{"compound": "Cu4As", "space_group": "I4/m, tetragonal", "method": "N12", "volume [Å³ per atom]": 12.4}
{"compound": "Rb2PdBr2ClI", "space_group": "Amm2, orthorhombic", "method": "PET-MAD-S 1.6+D3(BJ) (machine-learned potential)", "volume [Å³ per atom]": 36.4}
{"compound": "Ti5Si", "space_group": "Cmmm, orthorhombic", "method": "r2SCAN+rVV10", "volume [Å³ per atom]": 16.0}
{"compound": "hexagonal FeGe", "method": "DFT-PBEsol", "volume [Å³ per atom]": 13.8, "experiment": "FeGe (P213): volume = 12.89 Å³/atom (diffraction)"}
{"compound": "Fe2RuB3", "space_group": "R32, rhombohedral", "method": "PET-OMat-S (machine-learned potential)", "volume [Å³ per atom]": 8.8}
{"compound": "BSe", "space_group": "P-3m1, trigonal", "method": "PET-MAD-S 1.6+D3(BJ) (machine-learned potential)", "remark": "doubtful: it relaxed to a cell whose proportions differ from the given one's by over 8%", "volume [Å³ per atom]": 15.7}
{"compound": "Au4Mg2SiGeS6Se2", "space_group": "Cm, monoclinic", "method": "DFT-HSE06", "volume [Å³ per atom]": 22.8}
{"compound": "Al2Se5", "space_group": "Cc, monoclinic", "method": "rev-vdW-DF2", "volume [Å³ per atom]": 24.9}
{"compound": "Mg2PdAl", "space_group": "P63/mmc, hexagonal", "method": "PET-OMAD-S (machine-learned potential)", "volume [Å³ per atom]": 17.8}
{"compound": "BaSnOsO6", "space_group": "C2", "method": "DFT-r2SCAN", "volume [Å³ per atom]": 15.8}
{"compound": "NaLiZnO2", "space_group": "C2/m, monoclinic", "method": "r2SCAN+D3(BJ)", "volume [Å³ per atom]": 11.2}
{"compound": "Mo2WPt12", "space_group": "I4/m", "method": "PET-MAD-S 1.6 (machine-learned potential)", "volume [Å³ per atom]": 15.2}
{"compound": "CaGa2B2O7", "space_group": "R-3c", "method": "DFT-r2SCAN", "volume [Å³ per atom]": 13.8}
{"compound": "Sc6BiSb3Te2", "space_group": "C2, monoclinic", "method": "MACE-MPA-0 (machine-learned potential)", "volume [Å³ per atom]": 25.9}
{"compound": "NiAs-type SnCu", "space_group": "P63/mmc, hexagonal", "method": "r2SCAN+SOC", "volume [Å³ per atom]": 18.6, "experiment": "volume = 19.33 Å³/atom (diffraction)"}
{"compound": "Sr2CaP4", "space_group": "Fdd2", "method": "DFT-r2SCAN", "volume [Å³ per atom]": 25.0}
{"compound": "PbCuF4", "space_group": "C2/m", "method": "DFT-PBEsol", "volume [Å³ per atom]": 15.2}
{"compound": "VRu3", "space_group": "Pm-3m, cubic", "method": "DFT-r2SCAN", "volume [Å³ per atom]": 13.4}
{"compound": "Ti2Cr2N3", "space_group": "Fmmm, orthorhombic", "method": "PET-OMat-S (machine-learned potential)", "volume [Å³ per atom]": 10.0}
{"compound": "ordered Zr0.25Ti0.75Se2", "space_group": "P-3m1, trigonal", "method": "GFN1-xTB (tight binding)", "remark": "doubtful: it relaxed to a cell whose proportions differ from the given one's by over 8%", "volume [Å³ per atom]": 20.4}
{"compound": "LaTiAlGe2", "space_group": "I-4m2, tetragonal", "method": "PET-OMat-S (machine-learned potential)", "volume [Å³ per atom]": 20.4}
{"compound": "KLi2F3", "space_group": "I4/mmm", "method": "DFT-r2SCAN", "volume [Å³ per atom]": 11.4}
{"compound": "Pd4Fe7PtCo4Ni4", "space_group": "I4mm", "method": "EAM (force field)", "volume [Å³ per atom]": 12.1}
{"compound": "Ti3FeCoZn", "space_group": "I4/mmm, tetragonal", "method": "PET-OMat-S (machine-learned potential)", "volume [Å³ per atom]": 13.9}